- anatase-type zirconium dioxide (I4_1/amd), -1% biaxial strain in the (110) plane: DFT-LDA volume 14 Å³ per atom [experiment: unstrained ZrO2 (P21/c): volume = 11.70 Å³/atom (diffraction)]
- Cs2SeBr6 (cesium hexabromoselenate) (Fm-3m), +1% biaxial strain in the (001) plane: r2SCAN+D3(BJ)-ATM volume 35 Å³ per atom